DFT results

Ba2SrZr3O9 (P-3m1) / GGA-PBE / enthalpy of formation: -3.29 eV per atom
VTiCN (R3m), +2% [1-100] uniaxial strain / GGA-PBEsol / DOS within ~0.2 eV of EF: 0.426 states/eV per atom / average vF: 4.311 10⁵ m/s / energy difference ΔE with respect to the unstrained lattice: 5.475 meV per atom / σ (uniaxial, tension positive): 9.627 GPa
NiSb (Fm-3m) / DFT-LDA / volume: 16.8 Å3/atom [observed: NiSb (P63/mmc): volume 17.28 Å³/atom (diffraction)]
LAO (LaAlO3) (I4/mcm) / PET-MAD-S 1.6+D3(BJ) (machine-learned potential) / volume: 10.7 Å3/atom [observed: LaAlO3 (Pm-3m): volume 11.11 Å³/atom (diffraction)]
Sn2SSe3 (P3m1), ε_biax = +2% in the (0001) plane, all other strains zero / HSE06@PBE / calculated direct band gap: 1.318 eV
GaAlSe3 (C2/m), under biaxial strain of -1% in the (001) plane / GGA-PBE / volume: 22.7 Å3/atom
MnFe4Co2 (Fmm2), +0.8% biaxial strain in the (001) plane / GGA-PBE / DOS within ~0.2 eV of EF: 0.976 states/eV per atom / spin polarization near EF: -3.06 % / highest spin magnetic moment among all atomic sites: 2.668 Bohr magnetons / energy difference ΔE with respect to the unstrained lattice: 1.833 meV per atom / mean in-plane normal stress in the tension-positive convention: 2.951 GPa
SnSb7 (R3m) / DFT-LDA / min. optical phonon freq. at Γ (imag. as negative): 40.50 cm-1
ZrV2SSe5 (P3m1) / HSE06 hybrid DFT / total magnetic moment per atom: 0.23 μB per atom
VSn2S6, freestanding sheet, +2% equibiaxial in-plane strain / WC (remark: doubtful) / DOS within ~0.2 eV of EF: 0.426 states/eV per atom
SnSiO4 (P2_1), at 3 GPa / GGA-PBE / calculated direct band gap: 2.467 eV
TaSi3C4 (P3m1), -1.6% uniaxial strain along [0001] / r2SCAN meta-GGA / DOS within ~0.2 eV of EF: 0.273 states/eV per atom
Sr2HfTiO6 (Fm-3m) / r2SCAN meta-GGA / enthalpy of formation: -3.53 eV per atom
AgS (F-43m) / DFT-LDA / DOS within ~0.2 eV of EF: 0.814 states/eV per atom / average vF: 5.218 10⁵ m/s
Ti2MoAlC2 (P6_3mc), at 5 GPa / RPBE / DOS within ~0.4 eV of EF: 0.356 states/eV per atom
zinc-blende mercuric telluride / MACE-MPA-0 (machine-learned potential) / bulk modulus: 38 GPa [observed: bulk modulus 42.3 GPa]
MnNi2Si (Fm-3m) / MACE-MPA-0 (machine-learned potential) / min. optical phonon freq. at Γ (imag. as negative): 187.1 cm-1
InGaAl2O6 (R3), +0.5% biaxial strain in the (0001) plane / GGA-PBE / volume: 10.1 Å3/atom
AgBSn (P63/mmc) / GGA-PBEsol / crystallographic density Dx: 7.538 g/cm³ / mean NN distance: 2.487 Å / unit cell dimension a: 3.851 Å / c-axis lattice parameter: 8.143 Å / mean bond length between the Sn site and its 3 nearest neighbours: 2.223 Å
WMoTe4, freestanding sheet, +2% equibiaxial in-plane strain / GGA-PBE / hole effective mass (harmonic mean over directions): 0.486 mₑ / energy difference ΔE with respect to the unstrained lattice: 9.373 meV per atom / average in-plane stress (tensile positive): 1.937 N/m
CuPt-ordered In2SbAs (R3m) / GGA-PBEsol (remark: without LO-TO splitting) / highest Γ-point phonon frequency: 208 cm-1
GaAl2Sb3 (P3m1) / GW (G0W0 from PBE) / calculated direct band gap: 1.082 eV
AgCuCoSn (Pmm2), applied [010]–[100] shear of +1.5% / PET-MAD-S 1.6 (machine-learned potential) / energy difference ΔE with respect to the unstrained lattice: 0.470 meV per atom / shear stress: 0.681 GPa
zirconium dioxide (ZrO2) (C2/m) / r2SCAN meta-GGA / ΔE relative to Pnma: -130.4 meV per atom
Pd3HgCd3Sn (Pm) / SevenNet-l3i5 (machine-learned potential) / min. optical phonon freq. at Γ (imag. as negative): 39.04 cm-1
CaMnSSe (Cm), -0.8% [100] uniaxial strain / AM05 / highest spin magnetic moment among all atomic sites: 4.244 Bohr magnetons
Zr2HfSnTe8 (P2/m) / MACE-MPA-0 (machine-learned potential) (remark: without LO-TO splitting) / highest Γ-point phonon frequency: 169 cm-1
GdPt3 (Pm-3m) / r2SCAN meta-GGA / total magnetic moment per atom: 1.76 μB per atom
germanium(IV) sulfide (GeS2), freestanding sheet / SCAN / E_vac − E_CBM: 4.11 eV
hcp copper / GGA-PBE / min. optical phonon freq. at Γ (imag. as negative): 113.3 cm-1
Cs4SnS4 (P-43m), ε_biax = +3.6% in the (001) plane, all other strains zero / GGA-PBEsol / mean NN distance: 2.904 Å / shortest center-to-vertex distance in the Cs coordination polyhedron: 3.508 Å / first-shell Cs bond distance (max.): 3.839 Å
Sn3Ge2C9 (R3m), at 1.5 GPa / rev-vdW-DF2 / DOS within ~0.4 eV of EF: 0.123 states/eV per atom